First-principles data

PbSnO3 [R-3], (11-20) surface, 5.5 Å film; HSE12s+SOC; calculated band gap: 3.89 eV; vs measured: bulk PbSnO3 (Fd-3m): band gap = 2.8 eV (powder, UV-vis diffuse reflectance)
hexagonal SnW2MoS8 [P-6m2], point defect Re_Mo, 1 of 4 replaced; rVV10; density of states N(E) averaged over approximately EF ± 0.4 eV: 0.182 states/eV per atom
AlB2-type ScB2 [P6/mmm], vanadium dopant on a Sc site, 1 of 8 replaced; BEEF-vdW; substitution energy: 0.18 eV
orthorhombic MgFeAlO4 [Imma], point defect Cl_O (next to 2 Al, 1 Fe and 1 Mg), 1 of 16 replaced; PBEsol+SOC (remark: doubtful); net spin magnetic moment per cell: 0.032 μB; highest spin moment of any atom: 3.891 μB; max. abs. orbital moment on a single atom: 0.038 μB